Computed values

At the DFT-PBE level, a two-dimensional crystal of NiO (nickel(II) oxide) (ε_biax = -1% in plane) (remark: doubtful; without LO-TO splitting) shows a highest optical phonon frequency at Γ of 498 cm^-1. At the DFT-PBEsol level, ordered Mg₀.₅Zn₀.₅O in #166 (uniaxial strain ε = -1.5% along [0001]) (remark: without LO-TO splitting) shows a highest optical phonon frequency at Γ of 539 cm^-1. According to DFT-PBEsol, In3Br2I in P-6m2 (remark: without LO-TO splitting) has a highest optical phonon frequency at Γ of 116 cm^-1. According to PET-OMat-S (machine-learned potential), MnCo3 in C2/m (remark: without LO-TO splitting) has a highest optical phonon frequency at Γ of 245 cm^-1. According to LAK, a two-dimensional crystal of Hg₂PBr (remark: without LO-TO splitting) has a highest optical phonon frequency at Γ of 287 cm^-1. At the DFT (LDA) level, CuInCl4 in P2/m (remark: without LO-TO splitting) shows a highest optical phonon frequency at Γ of 294 cm^-1. According to GFN1-xTB (tight binding), Ga₂BeO₄ in #11 (remark: without LO-TO splitting) has a highest optical phonon frequency at Γ of 681 cm^-1. As measured, unstrained Cs2SnCl6 (vacancy-ordered double perovskite, Fm-3m) has a highest zone-centre phonon of 308 cm⁻¹ (powder, Raman spectroscopy). At the DFT-PBE level, vacancy-ordered double perovskite Cs2SnCl6 in Fm-3m (-1% biaxial strain in the (001) plane) (remark: without LO-TO splitting) shows a highest optical phonon frequency at Γ of 282 cm^-1. In experiments on BN (F-43m) at ambient pressure, the highest zone-centre phonon is 1054 cm⁻¹. According to DFT-PBE, c-boron nitride (at 6 GPa) (remark: without LO-TO splitting) has a highest optical phonon frequency at Γ of 1048 cm^-1. Experimentally, unstrained InGaP2 (alloy, F-43m) has a highest zone-centre phonon of 372 cm⁻¹ (infrared transmission). At the DFT-PBEsol level, InGaP2 in P3m1 (+1.6% biaxial strain in the (0001) plane, other dimensions held) (remark: without LO-TO splitting) shows a highest optical phonon frequency at Γ of 341 cm^-1. In experiments on unstrained AlAs (zinc blende, F-43m), the highest zone-centre phonon is 363 cm⁻¹ (Raman). At the PBE+D3 level, B3 aluminum arsenide ((001)-plane biaxial strain: -3%, cell clamped out of plane) (remark: without LO-TO splitting) shows a highest optical phonon frequency at Γ of 386 cm^-1. According to DFT-PBEsol, WTiC₂ in #25 (remark: without LO-TO splitting) has a highest optical phonon frequency at Γ of 639 cm^-1.